{"formula": "monoclinic ordered Bi2S1.5Te1.5", "sg": "Cm, no. 8", "xc": "r2SCAN+D3(BJ)", "computed E_g (direct) [eV]": 0.639, "measured": "Bi2S1.5Te1.5 (alloy, R-3m): band gap = 0.2 eV (ARPES at 10-80 K)"}
{"formula": "rhombohedral Sn2Cu3Ag3", "sg": "R-3m, no. 166", "xc": "DFT (r2SCAN)", "electronic density of states near the Fermi level (within about 0.2 eV) [states/eV per atom]": 0.229}
{"formula": "orthorhombic Mo3NbS8", "sg": "Imm2, no. 44", "case": "-2.4% uniaxial strain along [100]", "xc": "DFT (LDA)", "remark": "doubtful", "electronic density of states near the Fermi level (within about 0.4 eV) [states/eV per atom]": 0.245}
{"formula": "hexagonal Eu3Ba2Si7", "sg": "P-62m, no. 189", "xc": "PBE+U", "largest single-site spin moment (m_max) [Bohr magnetons]": 6.720}